When intermetallic Nb2CoIrPd8 (P-4m2) is calculated with DFT-r2SCAN, the magnetic moment per atom is 0.18 μ_B/atom. We ran DFT-PBEsol on potassium copper thallium fluoride (K2CuTlF6) (Fm-3m) and found that its volume per atom is 15.9 Å^3/atom. We ran PBE+U on Cs2Ag3FeO4 (Ibam) and found that its highest spin magnetic moment among all atomic sites is 4.140 Bohr magnetons. When SrLa2SnO6 (R3) is calculated with DFT-HSE06, the volume per atom is 15.8 Å^3/atom. When chromium hafnium carbide (Cr2Hf2C3) (R3m) ((10-10) plane strained biaxially by +2%) is calculated with DFT-r2SCAN, the volume per atom is 11.7 Å^3/atom. We ran MACE-MPA-0 (machine-learned potential) on zinc copper oxide (ZnCu2O3) (Cmmm) and found that its volume per atom is 10.7 Å^3/atom. When LuAlTa2O8 (P2) is calculated with DFT-r2SCAN (remark: doubtful: it includes the strain energy of another functional's geometry), the formation energy per atom is -3.34 eV per atom. We ran DFT-HSE06 on Hg2Mg3SeTe4 (R3m) ((0001) plane strained biaxially by +1%) and found that its strain along the (0001) plane normal is -0.767 %. When PtAlIn (P4/nmm) (+2.25% uniaxial strain along [100], other dimensions held) is calculated with DFT (LDA), the DOS within ~0.2 eV of E_F is 0.396 states/eV per atom. When Ba3GeO (Pnma) (+3.6% [001]/[100] shear strain) is calculated with M06, the calculated energy gap is 1.10 eV. In experiments on unstrained Ba3GeO (orthorhombic inverse perovskite, Pnma), the band gap is 0.58 eV (ceramic, 300 K, diffuse reflectance). We ran DFT-PBEsol on In4Bi (P-3m1) and found that its formation energy per atom is 0.02 eV per atom. When tungsten indium oxide (WInO4) (P-3m1) is calculated with PET-OMat-S (machine-learned potential), the volume per atom is 19.4 Å^3/atom. We ran LAK on MgCdTe2 (Amm2) (+3% uniaxial strain along [010]) and found that its calculated lowest direct bandgap is 1.757 eV. When intermetallic In7Bi2 (P-31m) is calculated with PET-MAD-S 1.6 (machine-learned potential), the formation energy per atom is 0.05 eV per atom. When hexagonal NiSrO3 is calculated with DFT-HSE06, the cell length a is 5.385 angstrom, the unit-cell parameter c is 4.733 angstrom, the volumetric mass density is 5.430 g cm⁻³, the ⟨d_NN⟩ is 2.016 angstrom, the shortest Ni nearest-neighbour distance is 1.846 angstrom and the first-shell Ni bond distance (max.) is 1.846 angstrom. In experiments on it, a = 5.355, c = 4.86 Å. When intermetallic Fe2In3 (P-3m1) ((0001) plane strained biaxially by +2%) is calculated with AM05, the calculated energy gap is 0.00 eV.